Simulation summary

formula & symmetry & system & method & result & observed \\
\hline
ordered AlP$_{0.75}$Sb$_{0.25}$ & R3m & -2% uniaxial deformation along [0001] & GFN1-xTB (tight binding) & ΔE vs. the undeformed cell 3.272 meV/atom; tension-positive uniaxial stress -2.326 GPa & - \\
Mn$_3$Ni$_9$Ga$_4$ intermetallic & P4/mmm & +1.6% equibiaxial strain in (001) & DFT (PBE) & lattice strain Δd/d$_0$ of the (001) planes -2.417 % & - \\
Nb3WO8 & P2/m & at 20 GPa & LAK & electronic DOS in a window of about ±0.4 eV centered on the Fermi energy 0.370 states/eV per atom & - \\
rutile tin dioxide & P4$_2$/mnm & - & rigid-ion Morse (force field) & mean atomic volume 12.0 Å^3/atom & volume = 11.92 Å³/atom (diffraction) \\